{"formula": "orthorhombic HfSnO4 (hafnium tin oxide)", "sg": "Pmmm", "xc": "DFT-r2SCAN", "lowest zone-center optical phonon frequency (negative if imaginary) [cm-1]": 64.46, "orientation-averaged phonon thermal conductivity at 300 K [W/mK]": 27.25, "κ_l,avg (300 K, no isotope scattering) [W/mK]": 27.80}
{"formula": "rhombohedral intermetallic Ca2PdPt3", "sg": "R-3m", "xc": "PET-OMat-S (machine-learned potential)", "cell volume per atom [Å³/atom]": 19.1}
{"formula": "tetragonal Ag2ScInS4 (silver scandium indium sulfide)", "sg": "I-4", "xc": "TASK", "theoretical energy band gap [eV]": 2.55}
{"formula": "ZnCdSn3O8", "sg": "Cm", "xc": "HISS", "cell volume per atom [Å³/atom]": 12.8}
{"formula": "Ga4N3Sb", "sg": "P3m1", "case": "on the lattice of Ga4N3As", "xc": "DFT-PBEsol", "density of states within about 0.2 eV of the Fermi energy [states/eV per atom]": 0.346}
{"formula": "Cs2YbCl4", "sg": "I4/mmm", "xc": "SevenNet-0+D3(BJ) (machine-learned potential)", "remark": "without LO-TO splitting", "maximum zone-center phonon frequency (no LO-TO splitting) [cm-1]": 238}
{"formula": "trigonal TaWSe3Te", "sg": "P3m1", "case": "(0001) biaxial strain, ε = -1.5%", "xc": "r2SCAN+rVV10", "density of states within about 0.2 eV of the Fermi energy [states/eV per atom]": 0.574, "strain-induced change in total energy [meV/atom]": 7.070, "mean in-plane stress σ_∥ (positive = tensile) [GPa]": -3.160}
{"formula": "Ga2Al3PSb4", "sg": "R3m", "xc": "DFT-PBEsol", "formation energy [eV/atom]": -0.16}
{"formula": "cubic intermetallic Ta3Pt", "sg": "Pm-3n", "xc": "optB86b-vdW", "formation energy [eV/atom]": -0.41}
{"formula": "chalcopyrite MgGeP2", "xc": "r2SCAN+D3(BJ)", "low-frequency dielectric constant": 10.5}
{"formula": "monoclinic Ga3AlN3Sb", "sg": "Cm", "case": "(001) biaxial strain, ε = -2.4%", "xc": "BEEF-vdW", "cell volume per atom [Å³/atom]": 14.9}
{"formula": "monoclinic CaGe4O9", "sg": "C2", "xc": "rigid-ion Morse (force field)", "B_0 [GPa]": 110}
{"formula": "monoclinic SiO2", "sg": "C2", "experiment": "SiO2 (P42/mnm): optical gap 8.75 eV (single crystal, 290 K, optical absorption threshold)", "xc": "r2SCAN+D4", "theoretical lowest direct bandgap [eV]": 6.528}
{"formula": "tetragonal MgCdPb2P4 (magnesium cadmium lead phosphide)", "sg": "I-4", "xc": "r2SCAN+rVV10", "m_h* (harmonic average over directions) [m₀]": 0.102}
{"formula": "tetragonal InAlB2N4", "sg": "I-42m", "xc": "AFQMC", "cohesive energy [eV/atom]": 5.253}
{"formula": "tetragonal GaAl2P2As", "sg": "I-4m2", "case": "under uniaxial strain of +4.5% in the [110] direction, other dimensions fixed", "xc": "DFT-r2SCAN", "theoretical energy band gap [eV]": 1.77}